Calculations on w-aluminium nitride (keeping the GaN lattice) with LDA (remark: without LO-TO splitting) yield a highest optical phonon frequency at Γ of 669 cm-1. In the lab, AlN (F-43m) shows a highest zone-centre phonon of 646 cm⁻¹ (film, infrared spectroscopic ellipsometry). Calculations on orthorhombic BiSbS$_{3}$ [No. 71] (at 2 GPa) with rev-vdW-DF2 yield a computed E$_{gap}$ of 0.00 eV. Calculations on cubic NaLuZr$_{2}$O$_{6}$ [No. 225] with MACE-MPA-0 (machine-learned potential) yield a formation energy of -2.91 eV per atom. Calculations on tetragonal IrCu [No. 123] with MACE-MPA-0 (machine-learned potential) yield a polycrystalline shear modulus in the Voigt-Reuss-Hill approximation of 65.58 GPa, a Hill-averaged Young's modulus of 178.8 GPa, an elastic modulus C$_{11}$ of 356.0 GPa, an elastic modulus C$_{12}$ of 175.4 GPa, an elastic modulus C$_{13}$ of 186.0 GPa and an elastic modulus C$_{33}$ of 219.1 GPa. With rev-vdW-DF2, we obtain for trigonal SnMoS$_{3}$Se [No. 156] a volume of 21.1 Å3/atom. Calculations on trigonal TiS$_{2}$ (titanium disulphide) [No. 164] (biaxial ε$_{∥}$ = +2.4%, (0001) plane) with PBE+D2 (remark: without LO-TO splitting) yield a highest optical phonon frequency at Γ of 343 cm-1. Calculations on tetragonal HfWSe$_{8}$ [No. 89] with GGA-PBE yield a mass density of 7.063 g/cm^3, an average nearest-neighbor distance ⟨d$_{NN}$⟩ of 2.592 Å, a lattice constant a of 5.974 Å, a unit-cell edge length c of 6.548 Å and an average Se-site bond length (5 nearest neighbors) of 2.810 Å. Calculations on a 2D sheet of Mn$_{2}$S$_{2}$Se (keeping the Ti$_{2}$S$_{2}$Se lattice) with GGA-PBE (remark: doubtful: the average over energy may be far from the value at the Fermi level itself, and can even change the other way) yield a DOS spin polarization near E$_{F}$ of 84.26 %. With MACE-MPA-0 (machine-learned potential), we obtain for phenacite-type trigermanium tetranitride a volume of 12.7 Å3/atom. Calculations on orthorhombic B$_{2}$NP [No. 35] with LDA yield a computed direct band gap of 0.930 eV. Calculations on hexagonal Sr$_{2}$Hg$_{2}$CTe [No. 174] (at 0.5 GPa) with GGA-PBE yield a lattice constant a of 7.971 Å, a unit-cell edge length c of 8.820 Å, a mass density of 7.350 g/cm^3, an average nearest-neighbor distance ⟨d$_{NN}$⟩ of 2.894 Å, a shortest bond length from Te to its first coordination sphere of 3.189 Å and a distance from tellurium to the furthest atom in its first coordination sphere of 3.493 Å. With SevenNet-0 (machine-learned potential), we obtain for orthorhombic TiWCoAl$_{3}$ [No. 38] (remark: doubtful: it relaxed to a cell whose proportions differ from the given one's by over 8%) a polycrystalline shear modulus in the Voigt-Reuss-Hill approximation of 27.27 GPa and a Hill-averaged Young's modulus of 77.46 GPa.